{"formula": "Ge2N4Zr", "sg": "R3m", "xc": "WC", "calculated band-gap energy [eV]": 0.71}
{"formula": "Hf3PtS3Se5", "sg": "P3m1", "xc": "DFT-LDA", "remark": "doubtful: the gap is so narrow that the bands may be crossed or inverted", "calculated band-gap energy [eV]": 0.08}
{"formula": "Bi4GeTe7", "sg": "P-3m1", "case": "-1.5% isotropic strain within the (0001) plane", "xc": "HSE03", "calculated band-gap energy [eV]": 0.75, "measured": "unstrained Bi4GeTe7 (layered, alternating Bi2Te3 quintuple and GeBi2Te4 septuple layers, PbBi4Te7 type, P-3m1): band gap 0.17 eV (single crystal, 23 K, ARPES)"}
{"formula": "BaHfO6PbZr", "sg": "Pmmm", "xc": "DFT-LDA", "calculated band-gap energy [eV]": 3.38}
{"formula": "HfO2PbS", "sg": "P4/mmm", "case": "external pressure of 10 GPa", "xc": "GGA-PBE", "calculated band-gap energy [eV]": 1.40}
{"formula": "AlGa2O6Sc", "sg": "R3", "xc": "HSE", "calculated band-gap energy [eV]": 5.16}
{"formula": "ordered In0.75Ga0.25S", "case": "two-dimensional crystal, -0.5% in-plane biaxial strain", "xc": "r²SCAN", "calculated band-gap energy [eV]": 2.48}
{"formula": "Mg2PbSeTe2", "sg": "Imm2", "case": "[010] axis strained uniaxially by +2%", "xc": "GGA-PBE", "calculated band-gap energy [eV]": 1.34}
{"formula": "SiSe2 (silicon diselenide)", "sg": "Ibam", "case": "same cell size and shape as SiS2", "xc": "PBE0", "calculated band-gap energy [eV]": 2.50, "measured": "unstrained SiSe2 (phase not stated): band gap 2.4 eV"}
{"formula": "C8Si7Zr", "sg": "P3m1", "xc": "GFN1-xTB (tight binding)", "calculated band-gap energy [eV]": 0.60}
{"formula": "F3MoN3Te", "sg": "Cm", "xc": "rev-vdW-DF2", "calculated band-gap energy [eV]": 0.75}
{"formula": "O6PbSr2Ti", "sg": "P4/mmm", "xc": "GGA-PBEsol", "calculated band-gap energy [eV]": 0.39}